First-principles data

## β-TeO$_{3}$
HSE06 results
calculated bandgap energy: 2.91 eV
expt.: band gap = 3.25 eV (VF3-type rhombohedral (phase I, beta-TeO3), powder)

## Ti$_{3}$Pd (Cmcm)
r2SCAN+SOC results
calculated bandgap energy: 0.00 eV

## Ge7Si3 (R3m), +2.4% biaxial strain in the (11-20) plane, other dimensions held
r2SCAN+SOC results
calculated bandgap energy: 0.35 eV

## Lu$_{2}$NiZn (Fm-3m)
SOGGA results
calculated bandgap energy: 0.00 eV

## CaPd$_{2}$Zn$_{2}$ (Fmmm)
HSEsol results
calculated bandgap energy: 0.00 eV

## InAlN$_{2}$ (Pmn2$_{1}$), uniaxially strained by +0.8% along [010]
HSE06 results
calculated bandgap energy: 2.17 eV
expt.: Al0.5In0.5N (alloy, wurtzite, P63mc): optical gap = 2.56 eV (film, sputtered on sapphire, degenerate n-type 10^20-10^21 cm-3, Burstein-Moss shifted)

## BiIn$_{2}$LaTe$_{6}$ (Cm)
HSE06+D3(BJ) results
calculated bandgap energy: 0.64 eV

## Li3TaO4 (C2/m), +1% biaxial strain in the (001) plane
HSE06 results
calculated bandgap energy: 3.91 eV
expt.: unstrained Li3TaO4 (alloy, Fm-3m): band gap = 4.65 eV

## IrAsTe (P2$_{1}$3)
GW (G₀W₀@HSE06) results
calculated bandgap energy: 1.37 eV

## GaAlS$_{3}$ (Cc), uniaxial ε_[001] = +1.5%, ε$_{⊥}$ = 0
HSE06 results
calculated bandgap energy: 3.29 eV

## ZrGaSi (P-6m2)
r²SCAN results
calculated bandgap energy: 0.00 eV

## LaTaO4 (Cmc21)
DD-r2SCANH results
calculated bandgap energy: 5.67 eV

## BaSrPdGa (R3m)
HSEsol results
calculated bandgap energy: 0.00 eV

## LuAgSeTe (R-3m)
PBEsol results
calculated bandgap energy: 1.13 eV

## Li2KI3 (P-4m2), at 4 GPa
DD-RSH-CAM+SOC results
calculated bandgap energy: 5.86 eV

## Mg$_{6}$CdO$_{7}$ (I4/mmm)
LDA results
calculated bandgap energy: 1.45 eV

## AgSn$_{2}$ (Fm-3m), under biaxial strain of -1.6% in the (111) plane
r2SCAN+SOC results
calculated bandgap energy: 0.00 eV

## Hf$_{2}$TiAg (P4/mmm)
HISS results
calculated bandgap energy: 0.00 eV

## Sr$_{2}$CuInO$_{3}$S (P4/nmm), +1.6% (001) biaxial strain, out-of-plane dimension fixed
HSE06 results
calculated bandgap energy: 1.77 eV
expt.: unstrained Sr2CuInO3S (P4/nmm): band gap = 2.29 eV (powder, diffuse reflectance)

## P2O5 (Fdd2)
GW (G₀W₀@r2SCAN) results
calculated bandgap energy: 9.24 eV
expt.: P2O5 (amorphous): optical gap = 8.6 eV (UV absorption edge)

## Li2NaTaS4 (P-42m), +4.5% biaxial strain in the (001) plane
PBEsol0 results
calculated bandgap energy: 4.88 eV

## gamma-Ge$_{3}$N$_{4}$ (Fd-3m), uniaxial ε_[001] = +2%, ε$_{⊥}$ = 0
evGW0@PBEsol results
calculated bandgap energy: 3.09 eV

## fluorite-type CoSi$_{2}$ (Fm-3m), [110], [001] shear strain component = +2.25%
r²SCAN results
calculated bandgap energy: 0.00 eV

## RbIF$_{6}$ (R-3)
PBEsol+D3(BJ) results
calculated bandgap energy: 4.00 eV